With HSE06 hybrid DFT, we obtain for Hg3BeTe3S (R3m, rhombohedral) a formation enthalpy of -0.31 eV per atom.

With PET-OMAD-S (machine-learned potential), we obtain for AlInGaAsP2 (C2221) a formation enthalpy of -0.35 eV per atom.

With BLYP, we obtain for Sn3Ag2Sr (P6/mmm, hexagonal) a formation enthalpy of -0.14 eV per atom.

Calculations on Mg4CdO5 (I-4m2, tetragonal) with DFT-LDA (remark: doubtful: it includes the strain energy of another functional's geometry) yield a formation enthalpy of -2.60 eV per atom.

Calculations on SnPb2SrTe4 (P4/mmm, tetragonal) with DFT (PBEsol) yield a formation enthalpy of -0.67 eV per atom.

With vdW-DF-C09, we obtain for Pt2Mo-type MoNi2 (Immm) a formation enthalpy of -0.11 eV per atom.

Calculations on Ga3AlY4O12 (P-1, triclinic) with HSE06 hybrid DFT yield a formation enthalpy of -3.01 eV per atom.

Calculations on LiRbCsSb (P21/m, monoclinic) with r2SCAN+rVV10 yield a formation enthalpy of -0.62 eV per atom.

With PET-OMat-S (machine-learned potential), we obtain for La2CdCu (Amm2) a formation enthalpy of -0.17 eV per atom.

With SevenNet-0 (machine-learned potential), we obtain for Ga2CoFe3Cr2C2 (Fmmm, orthorhombic) a formation enthalpy of -0.15 eV per atom.

With HSE06 hybrid DFT, we obtain for Ni4SeTe3 (R3m, rhombohedral) a formation enthalpy of -0.07 eV per atom.

Calculations on Ti3PtSe8 (P-3m1) with rVV10 yield a formation enthalpy of -0.89 eV per atom.

Calculations on Ge4Si (C2/m, monoclinic) with DFT-LDA yield a formation enthalpy of 0.01 eV per atom.

Calculations on GeSi7C2 (R3m, rhombohedral) with HSE06 hybrid DFT yield a formation enthalpy of 0.35 eV per atom.

Calculations on BiRbFr2H3F3 (Fmm2, orthorhombic) with PET-MAD-S 1.6 (machine-learned potential) yield a formation enthalpy of -1.41 eV per atom.

Calculations on antiperovskite PtCr3N with TPSS (remark: not the ground state; doubtful) yield a formation enthalpy of -0.27 eV per atom.

With DFT (PBEsol), we obtain for Zn3Pt (P63/mmc, hexagonal) a formation enthalpy of -0.36 eV per atom.

With HSE06 hybrid DFT, we obtain for AlCa4As (P4/mmm, tetragonal) (remark: doubtful: it includes the strain energy of another functional's geometry) a formation enthalpy of -0.57 eV per atom.

Calculations on AuTiB (Cmcm, orthorhombic) with PET-OMAD-S (machine-learned potential) yield a formation enthalpy of -0.74 eV per atom.

With RPA@r2SCAN, we obtain for ScGa2AlO6 (R-3) a formation enthalpy of -2.78 eV per atom.

Calculations on Sn3GeRuP4 (P1, triclinic) with LAK (remark: doubtful: it includes the strain energy of another functional's geometry) yield a formation enthalpy of -0.09 eV per atom.

Calculations on Nb3Ta3As3SbP2 (C2, monoclinic) with DFT (PBEsol) yield a formation enthalpy of -0.66 eV per atom.

Calculations on BaSr2Y (P4/mmm) with HSE06 hybrid DFT yield a formation enthalpy of 0.16 eV per atom.

Calculations on Ca2SrBr6 (P-62m) with MACE-MPA-0+D3(BJ) (machine-learned potential) yield a formation enthalpy of -2.34 eV per atom.

Calculations on PdAu3 (Pmm2) with HSE06 hybrid DFT (remark: doubtful: it includes the strain energy of another functional's geometry) yield a formation enthalpy of -0.07 eV per atom. In experiments on PdAu3 (alloy, Fm-3m), the formation enthalpy is -0.082 eV/atom (298 K, direct reaction calorimetry).

With r2SCAN meta-GGA, we obtain for Cu2ScBaSi2 (P-3m1, trigonal) a formation enthalpy of -0.55 eV per atom.

With PET-OMAD-S (machine-learned potential), we obtain for stannous telluride (SnTe) (P3m1, trigonal) (remark: doubtful: it includes the strain energy of another functional's geometry) a formation enthalpy of -0.18 eV per atom. As measured, SnTe (Fm-3m) has a formation enthalpy of -60.7 kJ/mol (298 K).

With r2SCAN meta-GGA, we obtain for W3MoC4 (Cm, monoclinic) a formation enthalpy of 0.31 eV per atom.

Calculations on Mg5Hg3S8 (P3m1) with DFT (PBEsol) yield a formation enthalpy of -0.96 eV per atom.

With optB86b-vdW, we obtain for MnCd2Cl6 (P-31m, trigonal) (remark: doubtful: it includes the strain energy of another functional's geometry) a formation enthalpy of -1.23 eV per atom.

Calculations on La3Zn2Ge (Cmmm) with DFT (PBEsol) yield a formation enthalpy of -0.45 eV per atom.

With PET-OMAD-S (machine-learned potential), we obtain for AlLu3 (Pm-3m, cubic) a formation enthalpy of -0.21 eV per atom.